Simulation summary

Crystal, Space group, System, Method, Remark, Result, lab value
FeB-type HfSi, -, -, optB88-vdW, -, volume 17 Å³ per atom, volume = 16.97 Å³/atom (diffraction)
MoF5, C2/m, -, RPBE, it relaxed far from the starting structure, Mo spin moment 0.46 μB, -
Tl2O3, Ia-3, on the r2SCAN structure, hybrid DFT (HSE06), -, calculated minimum direct energy gap 0.22 eV, band gap = 1.4 eV (degenerate n-type)
tetragonal Pt2Si, -, -, optB86b-vdW, -, volume 16 Å³ per atom, volume = 15.49 Å³/atom (diffraction)